PbGeF8 (space group C2/m, No. 12); DFT (LDA) (remark: doubtful); mh* (harmonic average over directions) 6.195 m0
ZrWO5 (space group I4mm); DFT (PBE) (remark: doubtful); mh* (harmonic average over directions) 1.574 m0
TiS3 (space group P21/m), +1.5% biaxial strain in the (001) plane, other dimensions held; DFT (LDA) (remark: doubtful: the gap is so narrow that the bands may be inverted); mh* (harmonic average over directions) 0.704 m0; vs experiment: unstrained TiS3 (P21/m): hole mass = 0.95 m_e (along b, nano-ARPES)
Al2O3 (aluminum oxide) (space group R3m, No. 160); GLLB-SC; mh* (harmonic average over directions) 0.892 m0
layered perovskite Sr2TiO4, under biaxial strain of +1% in the (110) plane; LAK (remark: doubtful); mh* (harmonic average over directions) 1.559 m0
Cd2SeSO8 (space group Amm2, No. 38), under biaxial strain of +1.6% in the (001) plane; GLLB-SC; mh* (harmonic average over directions) 2.043 m0
t-Se; r2SCAN+D3(BJ); mh* (harmonic average over directions) 0.365 m0; vs experiment: hole mass = 1.4 m_e (trigonal, density-of-states)
Zr3HfO8 (space group P4/mmm), at 6 GPa; PBE+rVV10L (remark: doubtful); mh* (harmonic average over directions) 0.710 m0
NiAs-type MgTe (space group P63/mmc), +2% biaxial strain in the (10-10) plane; BLYP; mh* (harmonic average over directions) 0.291 m0; strain-induced change in total energy 5.041 meV per atom; average in-plane normal stress (+ tensile, − compressive) 1.420 GPa
ordered In0.5Ga0.25Al0.25As0.5P0.5 (space group Pmm2, No. 25), shear strain of +4.5% between the [100] and [010] directions; DFT (r2SCAN); mh* (harmonic average over directions) 0.196 m0
CsPbClI2 (space group Pmmm, No. 47), 3 GPa; DFT (PBE); mh* (harmonic average over directions) 0.391 m0
AlB3N3Sb (space group Imm2, No. 44); rev-vdW-DF2; mh* (harmonic average over directions) 0.516 m0
Mg2ZnSSe2 (space group I-4m2, No. 119); DFT (PBE); mh* (harmonic average over directions) 0.474 m0
MgGe2HfO5 (space group P3m1); r2SCAN+rVV10; mh* (harmonic average over directions) 4.286 m0
SiO2 (space group C222_1, No. 20); GLLB-SC (remark: doubtful); mh* (harmonic average over directions) 2.833 m0
Sb2Ti2O7 (space group Fd-3m, No. 227), in the unit cell of Sb2Sn2O7; DFT (r2SCAN) (remark: doubtful); mh* (harmonic average over directions) 1.835 m0